MnF2 (manganese difluoride) [P42/mnm, #136], keeping the NiF2 lattice
functional: PBEsol
largest spin moment on one atom: 4.423 μB
experiment: unstrained MnF2 (rutile, P42/mnm): ordered moment 5 μB (for Mn)

Sc6Cr16Au7 [Fm-3m, #225]
functional: PBE
largest spin moment on one atom: 3.060 μB

ScBi2FeO6 [R3], +3% biaxial strain in the (0001) plane
functional: PBE
largest spin moment on one atom: 3.918 μB
hole mass (harmonic mean over directions): 3.426 m_e
energy relative to the unstrained cell: 19.59 meV/atom
mean in-plane stress, positive in tension: 7.345 GPa

Co3O4 [Fd-3m]
functional: LDA
largest spin moment on one atom: 1.997 μB
experiment: ordered moment 3.4 μB (spinel, for Co, neutron diffraction)

EuGa2S2Se2 [Pm, #6]
functional: PBE
largest spin moment on one atom: 6.638 μB

Mo3ReS4Se4 [P-6m2, #187], ε_biax = +1% in the (0001) plane
functional: PBE+D3(BJ)
remark: doubtful
largest spin moment on one atom: 0.350 μB

CrMnP2S6 [C2], +1% biaxial strain in the (001) plane
functional: LDA
largest spin moment on one atom: 3.775 μB

Mn2CoMoO6 [R3, #146]
functional: PBE+U
largest spin moment on one atom: 4.600 μB

cadmium chromium sulfide thiospinel, AFM, alternating (001) planes
functional: LAK
largest spin moment on one atom: 2.959 μB
experiment: CdCr2S4 (normal cubic spinel, Fd-3m): ordered moment 3 μB (single crystal, for Cr, 2 K, SQUID magnetometry)

Mn2SnS4 [Cmmm, #65], ε_biax = -2.4% in the (001) plane
functional: r2SCAN
largest spin moment on one atom: 4.254 μB

NbV2MoO6 [R3, #146]
functional: RPBE
remark: doubtful
largest spin moment on one atom: 1.361 μB

Ni3V2Sb4 [P63/mmc, #194]
functional: PBE
largest spin moment on one atom: 0.010 μB

Hf2MoTiO8 [P-42m]
functional: r2SCAN
largest spin moment on one atom: 1.645 μB

Ba4VTaO8 [C2/m, #12]
functional: PBE+U
largest spin moment on one atom: 1.760 μB

Ba3CoSi2O8 [P-3m1, #164]
functional: r2SCAN
largest spin moment on one atom: 2.730 μB

NaKNiF4 [I4mm, #107], ε_biax = -1.2% in the (001) plane
functional: PBE+U
largest spin moment on one atom: 1.846 μB